First-principles data

According to GW (G0W0 from r²SCAN), bismuth magnesium oxide (Bi<sub>2</sub>Mg<sub>4</sub>O<sub>9</sub>) [P-3c1] (start: r²SCAN) has a calculated band gap E<sub>g</sub> of 3.58 eV. According to HSE, potassium sodium aluminum selenide (KNa<sub>3</sub>Al<sub>4</sub>Se<sub>6</sub>) [C2/m] has a calculated band gap E<sub>g</sub> of 2.65 eV. According to r²SCAN+U+rVV10, Sr<sub>7</sub>CaMnTi<sub>7</sub>O<sub>24</sub> [R3m] has a calculated band gap E<sub>g</sub> of 2.22 eV. At the HSE level, lanthanum gallium telluride (La<sub>2</sub>GaTe) [Cmcm] shows a calculated band gap E<sub>g</sub> of 0.00 eV. At the r²SCAN level, Sc<sub>16</sub>Ge<sub>15</sub>O<sub>50</sub>(CO<sub>6</sub>) [R-3m] shows a calculated band gap E<sub>g</sub> of 3.67 eV. At the r²SCAN level, Fe3Ni [Cmmm] shows a calculated band gap E<sub>g</sub> of 0.00 eV. As measured, ZrS2 (P-3m1) has a band gap of 1.7 eV (1T). According to GW (G0W0 from r²SCAN), ZrS2 [P-3m1] (start: r²SCAN) has a calculated band gap E<sub>g</sub> of 1.59 eV. At the r²SCAN level, Fe<sub>3</sub>CoAl intermetallic [R-3m] shows a calculated band gap E<sub>g</sub> of 0.00 eV. According to HSE, Mg2CdO3 [P-3m1] has a calculated band gap E<sub>g</sub> of 3.69 eV. In the lab, Ag2GeS3 (Cmc21) shows a band gap of 2.04 eV (powder, UV-vis diffuse reflectance). At the HSE06+D3 level, Ag<sub>2</sub>GeS<sub>3</sub> [Cmc2<sub>1</sub>] shows a calculated band gap E<sub>g</sub> of 1.77 eV. At the HSE level, potassium gallium telluride (KGaTe<sub>2</sub>) [Fdd2] shows a calculated band gap E<sub>g</sub> of 2.31 eV. According to HSE, Pb<sub>2</sub>Bi<sub>2</sub>Po<sub>2</sub>S<sub>3</sub> [P-3m1] (remark: without spin-orbit coupling) has a calculated band gap E<sub>g</sub> of 0.64 eV. At the r²SCANh level, As<sub>2</sub>Te<sub>2</sub>S [P2<sub>1</sub>/c] shows a calculated band gap E<sub>g</sub> of 1.88 eV. At the HSE level, Bi15V16AsO64 [I-4m2] shows a calculated band gap E<sub>g</sub> of 3.60 eV. Experiment gives LiGe2N3 (Cmc21) a band gap of 4.16 eV. At the HSE level, LiGe<sub>2</sub>N<sub>3</sub> [Imm2] shows a calculated band gap E<sub>g</sub> of 3.22 eV. As measured, In2S3 (I41/amd) has a band gap of 2.1 eV (β, indirect). According to HSE, beta-In<sub>2</sub>S<sub>3</sub> has a calculated band gap E<sub>g</sub> of 1.90 eV. At the r²SCANh level, mercury zinc tantalum nitride (HgZn<sub>15</sub>Ta<sub>8</sub>N<sub>24</sub>) [P1] shows a calculated band gap E<sub>g</sub> of 3.22 eV. According to G0W0 with spin-orbit coupling, K<sub>2</sub>GeAs<sub>2</sub> [Ibam] has a calculated band gap E<sub>g</sub> of 1.97 eV. At the GGA-PBEsol level, zirconium telluride (Zr<sub>3</sub>Te) [I-4] shows a calculated band gap E<sub>g</sub> of 0.00 eV. According to HSE, cesium indium telluride (CsInTe) [Cmcm] has a calculated band gap E<sub>g</sub> of 0.00 eV. At the HSE level, Zr<sub>2</sub>N<sub>2</sub>Se [P6<sub>3</sub>/mmc] shows a calculated band gap E<sub>g</sub> of 1.15 eV. At the r²SCAN+rVV10 level, Hg<sub>2</sub>ZnTeSe<sub>2</sub> [Cmc2<sub>1</sub>] shows a calculated band gap E<sub>g</sub> of 0.17 eV. At the HSE level, tin vanadium oxide (SnV<sub>3</sub>O<sub>8</sub>) [P2] shows a calculated band gap E<sub>g</sub> of 1.26 eV. At the HSE level, zirconium titanium tin oxide (Zr<sub>3</sub>TiSn<sub>4</sub>O<sub>12</sub>) [Pm] shows a calculated band gap E<sub>g</sub> of 3.45 eV. At the HSE level, magnesium titanium nitride (Mg<sub>4</sub>TiN<sub>4</sub>) [Cmcm] shows a calculated band gap E<sub>g</sub> of 3.11 eV. At the G0W0 with spin-orbit coupling level, Sr<sub>3</sub>B<sub>2</sub>S<sub>6</sub> [C2/c] shows a calculated band gap E<sub>g</sub> of 4.15 eV. According to DD-r²SCANH with spin-orbit coupling, barium calcium lead oxide (Ba<sub>3</sub>CaPb<sub>2</sub>O<sub>8</sub>) [Pm] has a calculated band gap E<sub>g</sub> of 3.38 eV. At the HSE level, vanthoffite Na<sub>6</sub>Fe(SO<sub>4</sub>)<sub>4</sub> shows a calculated band gap E<sub>g</sub> of 4.23 eV. When ZnAl2Se4 (I-4) is measured, the band gap is 3.5 eV (single crystal, 298 K). According to evGW0, zinc aluminum selenide (ZnAl<sub>2</sub>Se<sub>4</sub>) [I-4] has a calculated band gap E<sub>g</sub> of 4.05 eV. Experimentally, Pd (Fm-3m) has a band gap of 0 eV (a metal, no gap). At the r²SCAN level, Pd [Fm-3m] (spin-unpolarized) shows a calculated band gap E<sub>g</sub> of 0.00 eV. At the HSE level, lead gold oxide (PbAu<sub>3</sub>O<sub>6</sub>) [C2/m] shows a calculated band gap E<sub>g</sub> of 0.37 eV. According to an optimally tuned hybrid with spin-orbit coupling, Bi2Ge2O7 [C2/m] has a calculated band gap E<sub>g</sub> of 3.35 eV.